Task: estimate the B3LYP result for hexagonal Fe2P (remark: in its own antiferromagnetic order).
Answer: magnetization M 0.00 μ_B/atom
In experiments on it, the saturation moment per atom is 0.98 μB (single crystal, 4.2 K, magnetization along the principal axes).

Task: estimate the PBE0 result for olivine LiNiPO4 (remark: in its own antiferromagnetic order).
Answer: magnetization M 0.00 μ_B/atom